Computed values

Q: What does PBE+D3(BJ) give for a neutral Se-on-Ge antisite in Sn2GeSSe5 (P1) (36-atom cell)?
A: The average nearest-neighbor outward relaxation at the defect site is 0.076 Å and the largest displacement magnitude among host-lattice atoms is 0.100 Å.

Task: estimate the DFT (PBE) result for orthorhombic TiTaSiGe (Pmmn).
Answer: enthalpy of formation -0.35 eV atom⁻¹

Task: estimate the rev-vdW-DF2 result for a two-dimensional crystal of 3R-molybdenum diselenide (R3m) (2L).
Answer: E_vac − E_VBM 5.32 eV

Q: What does r2SCAN meta-GGA give for the (010) orthorhombic molybdenum digermanide surface (film thickness 5.2 Å)?
A: The theoretical energy gap is 0.00 eV.
When bulk MoGe2 (phase not stated) is measured, the band gap is 0 eV (metallic, no gap).

Q: What does DFT (PBEsol) give for trigonal TaVC (P3m1)?
A: The density of states within about 0.2 eV of the Fermi energy is 0.388 states/eV per atom, the Voigt–Reuss–Hill shear modulus is 128.6 GPa, the Hill-averaged Young's modulus is 329.4 GPa, the second-order elastic constant C11 is 473.2 GPa, the second-order elastic constant C12 is 150.6 GPa and the second-order elastic constant C13 is 131.3 GPa.

Q: What does MACE-MPA-0 (machine-learned potential) give for orthorhombic Sc₅InN₆ (Cmmm)?
A: The Voigt–Reuss–Hill shear modulus is 143.9 GPa and the Hill-averaged Young's modulus is 343.6 GPa.

Q: What does DFT-LDA give for Ge4STeSe2 (Pm)?
A: The enthalpy of formation is -0.19 eV atom⁻¹.

Task: estimate the DFT (PBEsol) result for CdCoSn2O6 (R3).
Answer: D_calc 6.982 g cm⁻³, mean NN distance 2.062 Å, unit-cell parameter a 5.398 Å, c lattice constant 14.27 Å, mean nearest-neighbour (NN) distance of cobalt for a coordination number of 6 2.130 Å and mean nearest-neighbour (NN) distance of cadmium for a coordination number of 6 2.326 Å

Q: What does DFT (PBEsol) give for the (010) orthorhombic RuNiGe₂ surface (Pmn2₁) (film thickness 5.6 Å)?
A: The specific surface energy is 2.49 J/m^2.

Task: estimate the MACE-MPA-0 (machine-learned potential) result for a neutral Ga-on-Ag antisite defect in alpha-silver gallium oxide (R3̄m) (28-atom supercell, referenced to the pure elements).
Answer: defect formation energy -0.37 eV

Q: What does DFT (PBE) give for the (110) zincblende Sn₀.₅Ge₀.₅ surface (11.0 Å thick hydrogen-passivated film)?
A: The distance between the slab's top and bottom atomic planes, not counting H is 8.675 Å and the d_min (non-H atoms only) is 2.658 Å.

Q: What does DFT-LDA give for the (010) surface of orthorhombic dicalcium germanide (Ca₂Ge) (Pnma) (film thickness 4.8 Å)?
A: The E_vac − E_VBM is 1.13 eV.

Task: estimate the PBE+D3 result for a two-dimensional crystal of delta-gallium(II) selenide (P6₃mc) (3L).
Answer: E_vac − E_VBM 5.27 eV
In experiments on GaSe (P-6m2), the ionisation energy is 5.4 eV (ultraviolet photoemission in ultrahigh vacuum).

Task: estimate the MACE-MPA-0 (machine-learned potential) result for monoclinic Mg₃CdZn₂O₆ (Cm).
Answer: Voigt–Reuss–Hill shear modulus 69.47 GPa, Hill-averaged Young's modulus 180.4 GPa, maximum phonon frequency at Γ (simulation cell) 528.4 1/cm, energy relative to the composition-weighted average of Mg₂ZnO₃ and Cd₂ZnO₃ in their C2/m forms 43.84 meV atom⁻¹, isotropic Poisson ratio (VRH) 0.298 and longitudinal sound velocity vl (polycrystalline) 6.689 km s⁻¹

Q: What does DFT-LDA give for the (010) orthorhombic ordered PbS₀.₈Se₀.₂ surface (Immm) (film thickness 8.9 Å)?
A: The E_vac − E_VBM is 4.63 eV.

Task: estimate the DFT (PBEsol) result for the (100) surface of TiMoSi2 (Pmn21) (5.9 Å film) (remark: doubtful: it includes the strain energy of another functional's geometry).
Answer: specific surface energy 2.12 J/m^2